formula & space group & case & functional & remark & result & measured \\
\hline
BaCo2As2 & I4/mmm & - & DFT (PBEsol) & - & a 3.821 Å; lattice parameter c 12.77 Å; crystal density 7.214 g/cm³; average distance from each atom to its closest neighbor 2.500 Å; minimum first-shell distance around Co 2.297 Å; longest Co bond length in the first coordination shell 2.297 Å & a = 3.954, c = 12.641 Å (ThCr2Si2-type body-centered tetragonal, 300 K, powder XRD) \\
TlGaSSe & #123 & - & DFT (PBE) & - & lowest optical phonon frequency at Γ (imaginary shown as negative) -121.5 1/cm & - \\
zinc thallium gallium oxide (ZnTlGaO$_{4}$) & #160 & - & DFT (PBE) & without LO-TO splitting & highest Γ-point phonon frequency 573 1/cm & - \\
Mn6InSnC2 & P4/mmm & - & DFT (LDA) & - & density of states N(E) averaged over approximately E$_{F}$ ± 0.2 eV 0.787 states/eV per atom; spin polarization P close to the Fermi level -39.73 %; maximum local spin moment 1.178 μB & - \\
WMoS$_{2}$Se$_{2}$ & #8 & - & GFN1-xTB (tight binding) & doubtful: it relaxed to a cell whose proportions differ from the given one's by over 8% & electron effective mass 1.17 m0 & - \\
Mo$_{2}$SSe$_{3}$ & - & 2D form & r2SCAN+rVV10 & - & ΔH$_{f}$ -0.76 eV/atom & - \\
intermetallic LiBi & #123 & under uniaxial strain of +1.6% in the [100] direction & DFT (PBEsol) & - & longest Li bond length in the first coordination shell 3.383 Å & - \\
NbW$_{3}$Se$_{4}$Te$_{4}$ & #6 & - & PBE+D3(BJ) & - & minimum first-shell distance around Te 2.724 Å; longest Te bond length in the first coordination shell 2.757 Å & - \\
HfZrSnSiO$_{8}$ & #47 & in the HfSnGeSiO$_{8}$ lattice & AM05 & - & computed band-gap energy 1.84 eV & - \\
LiAgIn2Te4 & I-4 & - & PET-OMAD-S (machine-learned potential) & - & G$_{VRH}$ 14.17 GPa; modulus of elasticity (Hill average) 37.18 GPa; elastic modulus C$_{11}$ 44.74 GPa; elastic modulus C$_{12}$ 26.39 GPa; elastic modulus C$_{13}$ 26.99 GPa; elastic modulus C$_{33}$ 46.61 GPa & - \\
Al$_{8}$NAs$_{4}$Sb$_{3}$ & #156 & under 0.5 GPa & DFT (PBEsol) & - & density of states N(E) averaged over approximately E$_{F}$ ± 0.4 eV 0.087 states/eV per atom & - \\
antiperovskite Sc$_{3}$InB & #221 & under 6 GPa & DFT (r2SCAN) & - & average volume per atom 19.3 A^3/atom & Sc3InB (Pm-3m) at ambient pressure: volume = 18.96 Å³/atom (diffraction) \\